First-principles data

Formula & Symmetry & System & Theory & Remark & Result & lab value \\
\hline
Al$_{3}$Cu$_{3}$Co & R3m & under biaxial strain of +2.4% in the (0001) plane & MACE-MPA-0 (machine-learned potential) & - & E(ε) − E(0) 8.845 meV/atom; half-trace of the in-plane stress tensor (compression negative) 4.296 GPa & - \\
BiSbSTe$_{2}$ & Cm & under biaxial strain of -0.8% in the (100) plane & PBE+D3(BJ) & - & E(ε) − E(0) 0.902 meV/atom; half-trace of the in-plane stress tensor (compression negative) -0.608 GPa & - \\
ZrGe$_{2}$SiO$_{8}$ & Cmmm & under biaxial strain of -1.6% in the (001) plane & PBEsol & - & min. optical phonon freq. at Γ (imag. as negative) -118.5 cm^-1; mean high-frequency relative permittivity 4.524; long-wavelength index of refraction (isotropic average) 2.127 & - \\
AlGaSe$_{3}$ & C2/m & 0.5 GPa & revPBE & - & calculated energy gap 0.27 eV & - \\
BiCoO2S & Pmm2 & - & rev-vdW-DF2 & - & distance from Bi to its farthest first-shell neighbor 2.904 Å & - \\
wurtzite HgS & P63mc & -1.2% uniaxial strain along [11-20] & PBE & without LO-TO splitting & highest-frequency Γ mode without LO–TO splitting 266 cm^-1 & unstrained HgS (P3121): highest zone-centre phonon = 342 cm⁻¹ (Raman and infrared spectroscopy) \\
marcasite-type RuAs$_{2}$ & Pnnm & uniaxially strained by +1.5% along [010] & PBE+SOC & - & calculated energy gap 0.45 eV & unstrained RuAs2 (Pnnm): optical gap = 0.8 eV (powder, 295 K, approximate, diffuse reflectance) \\
rock-salt LaSe & Fm-3m & - & PBE & - & density of states within about 0.2 eV of the Fermi energy 0.634 states/eV per atom; average Fermi velocity 6.517 10⁵ m/s & - \\
InGaO3 & Cm & -0.8% uniaxial strain along [001] & PBEsol & - & CBM effective mass 0.18 m_e & - \\
Ta$_{3}$Zr$_{2}$HfN$_{6}$ & Pmm2 & - & MACE-MPA-0 (machine-learned potential) & - & min. optical phonon freq. at Γ (imag. as negative) -111.4 cm^-1 & - \\
SnMn$_{3}$ & P6$_{3}$/mmc & FM & revTPSS & - & maximum spin magnetic moment on a single atom 1.722 μ_B & SnMn3 (P63/mmc): ordered moment = 3 μB (for Mn, by neutron diffraction) \\
BiSbTe$_{3}$ & - & 2D sheet & TPSS & - & CBM depth below vacuum 4.27 eV & - \\
ordered ZnS$_{0.5}$Se$_{0.5}$ & P3m1 & uniaxially strained by +1% along [0001] & r2SCAN & - & calculated energy gap 1.95 eV & - \\
SnCdCu$_{2}$O$_{4}$ & P312 & - & LDA & - & density of states within about 0.4 eV of the Fermi energy 0.180 states/eV per atom & - \\
H2NiSO5 & C2/c & - & HSE06 & - & net magnetic moment μ 0.22 μB/atom & - \\
Zn$_{3}$MgS$_{3}$Se & R3m & - & PBE & - & average volume per atom 21.7 Å^3/atom & - \\
ZnCo$_{6}$GeC$_{2}$ & P4/mmm & under biaxial strain of +1.6% in the (001) plane & LDA & - & average volume per atom 10.0 Å^3/atom & - \\
Bi3SbTe6 & - & sheet, +0.5% biaxial strain in its plane & PBEsol & - & CBM depth below vacuum 4.49 eV & - \\
gray As & - & - & LDA & - & average volume per atom 21.1 Å^3/atom & volume = 21.33 Å³/atom (78 K, diffraction) \\
CuAu-I-type GaAs$_{0.5}$Sb$_{0.5}$ & - & under biaxial strain of +3% in the (001) plane & PBE+D3(BJ) & - & E(ε) − E(0) 13.17 meV/atom; half-trace of the in-plane stress tensor (compression negative) 2.454 GPa & - \\
Ni$_{5}$PtMn$_{2}$ & P4/mmm & - & SevenNet-l3i5 (machine-learned potential) & - & average volume per atom 12.0 Å^3/atom & - \\
NiCoRu & P2$_{1}$/m & under biaxial strain of +1% in the (100) plane & PBEsol & - & calculated energy gap 0.00 eV & - \\
TaNb$_{2}$VO$_{8}$ & P2/m & - & PBE & - & density of states within about 0.4 eV of the Fermi energy 0.461 states/eV per atom; spin polarization P close to the Fermi level 33.98 %; maximum spin magnetic moment on a single atom 1.570 μ_B & - \\
Mn$_{2}$P & P-62m & FM & WC & - & density of states within about 0.2 eV of the Fermi energy 0.903 states/eV per atom; spin polarization P close to the Fermi level 48.12 %; maximum spin magnetic moment on a single atom 2.548 μ_B & Mn2P (hexagonal, P-62m): ordered moment = 1.68 μB (for Mn, 4.2 K, Mn II site) \\
AlAgSeS & I2$_{1}$2$_{1}$2$_{1}$ & - & MACE-MPA-0 (machine-learned potential) & without LO-TO splitting & highest-frequency Γ mode without LO–TO splitting 399 cm^-1 & - \\
Mo$_{2}$NbZr$_{3}$N$_{6}$ & Cm & under biaxial strain of +1% in the (010) plane & PBEsol & - & average volume per atom 11.3 Å^3/atom & - \\
PdPt$_{3}$Ge$_{2}$Si$_{2}$ & Pm & 2 GPa & PBEsol & - & calculated energy gap 0.00 eV & - \\
Ni & - & - & LAK & - & density of states at the Fermi energy 1.118 states/eV per atom; average Fermi velocity 3.796 10⁵ m/s; spin polarization P close to the Fermi level -77.31 %; maximum spin magnetic moment on a single atom 0.843 μ_B & ordered moment = 0.6 μB (for Ni, reduced to saturation at 0 K) \\
Pb$_{2}$Pd & I4/mcm & under biaxial strain of +4.5% in the (001) plane & LDA & - & density of states within about 0.2 eV of the Fermi energy 0.568 states/eV per atom & - \\
Zn6SnO8 & Fm-3m & - & PBE+U & - & calculated energy gap 1.08 eV & - \\
Ta$_{3}$VSi$_{4}$ & Pmm2 & - & rev-vdW-DF2 & doubtful: it includes the strain energy of another functional's geometry & E$_{f}$ -0.24 eV per atom & - \\
FeLiP & P4/nmm & uniaxially strained by -3% along [001] & PET-MAD-S 1.6 (machine-learned potential) & without LO-TO splitting & highest-frequency Γ mode without LO–TO splitting 428 cm^-1 & - \\